Within MACE-MPA-0 (machine-learned potential), CoNiSi2Sb2 (#160) is found to have a volume of 16.9 Å³ per atom. K2OsI5Br (I4mm) was studied in DFT (PBE), where its volume equals 39.7 Å³ per atom. Within DFT (PBEsol), Zr2Mo5CrN8 (#10) (external pressure of 3 GPa) is found to have a volume of 10.0 Å³ per atom. KTaO3 (#221) (+1.6% isotropic strain within the (111) plane) was studied in DFT (r2SCAN), where its volume equals 13.0 Å³ per atom. Measurements on unstrained KTaO3 (Pm-3m) find a volume of 12.69 Å³/atom (298 K, diffraction). L12 PtAu3 (Pm-3m) (-0.5% uniaxial strain along [111]) was studied in DFT (PBEsol), where its volume equals 16.7 Å³ per atom. Sn4Ge3Si5 (#8) (external pressure of 2 GPa) was studied in GFN1-xTB (tight binding), where its volume equals 26.2 Å³ per atom. MnCo (#123) (-2% isotropic strain within the (110) plane) was studied in DFT (PBEsol), where its volume equals 9.9 Å³ per atom. CoNiSn2 (#25) (ε_[100] = +2.4%, uniaxial) was studied in DFT (PBE), where its volume equals 16.8 Å³ per atom. Within rigid-ion Morse (force field), ZrGeO4 (#115) is found to have a volume of 10.9 Å³ per atom. Measurements on ZrGeO4 (I41/a) find a volume of 10.41 Å³/atom (diffraction). H12CuSnN2O6 (P-1) was studied in r2SCAN+D3(BJ), where its volume equals 7.5 Å³ per atom. In experiments on it, the volume is 7.88 Å³/atom (diffraction). Within DFT (PBE), Hf2CN (#123) (-2.4% isotropic strain within the (001) plane) is found to have a volume of 11.7 Å³ per atom. AgCuIn4 (I422) (-3% biaxial strain in the (110) plane) was studied in SevenNet-l3i5 (machine-learned potential), where its volume equals 21.6 Å³ per atom. Within LAK, δ-TaN is found to have a volume of 10.9 Å³ per atom. Measurements on TaN (P6/mmm) find a volume of 11.31 Å³/atom (diffraction). Within DFT (PBE), Fe2Co2N (P4/mmm) (at 2.5 GPa) is found to have a volume of 10.4 Å³ per atom. Within SevenNet-0 (machine-learned potential), L11 CoPt (#166) is found to have a volume of 13.7 Å³ per atom. Experiment gives CoPt (P4/mmm) a volume of 13.34 Å³/atom (diffraction). PdPt3Si4 (#38) (ε_[010] = +2%, uniaxial) was studied in MACE-MPA-0 (machine-learned potential), where its volume equals 14.4 Å³ per atom. HfZrTi2O8 (#21) (+1% isotropic strain within the (100) plane) was studied in DFT (r2SCAN), where its volume equals 12.9 Å³ per atom. PdNiSi2 (#31) (+0.5% isotropic strain within the (100) plane) was studied in SevenNet-l3i5 (machine-learned potential), where its volume equals 13.7 Å³ per atom. Within PET-MAD-S 1.6 (machine-learned potential), NbCr2Si6 (#21) (+2% isotropic strain within the (001) plane) is found to have a volume of 13.0 Å³ per atom. PtAs2 (#205) was studied in MACE-MPA-0 (machine-learned potential), where its volume equals 18.4 Å³ per atom. When it is measured, the volume is 17.70 Å³/atom (diffraction). Within SevenNet-l3i5 (machine-learned potential), Zr2Si2SO7 (Cm) is found to have a volume of 12.9 Å³ per atom. Within DFT (PBEsol), AlBNP (#156) is found to have a volume of 11.4 Å³ per atom. Within SCAN, CuAu-I ordered InGaAs2 (P-4m2) is found to have a volume of 25.5 Å³ per atom. NiCoPt2 (#65) (-1% isotropic strain within the (010) plane) was studied in MACE-MPA-0 (machine-learned potential), where its volume equals 13.4 Å³ per atom. NbW2ReS8 (#25) (ε_[001] = -0.8%, uniaxial) was studied in rev-vdW-DF2, where its volume equals 18.0 Å³ per atom. Zn3InAlO6 (#160) was studied in MACE-MPA-0 (machine-learned potential), where its volume equals 12.0 Å³ per atom. Within GFN1-xTB (tight binding), GaP (#166) is found to have a volume of 23.5 Å³ per atom. Measurements on GaP (F-43m) find a volume of 20.24 Å³/atom (diffraction). Within vdW-DF-cx, Ta3WC4 (Pmmm) is found to have a volume of 10.9 Å³ per atom. Within MACE-MPA-0+D3(BJ) (machine-learned potential), ordered Na0.5Li0.5S (#156) is found to have a volume of 18.5 Å³ per atom. Within DFT (PBE), W3Ta5 (P2/m) is found to have a volume of 17.4 Å³ per atom. Within PBE+U, EuHo2S4 (#62) is found to have a volume of 24.3 Å³ per atom. HfNb2CN2 (#156) was studied in DFT (PBEsol), where its volume equals 11.0 Å³ per atom.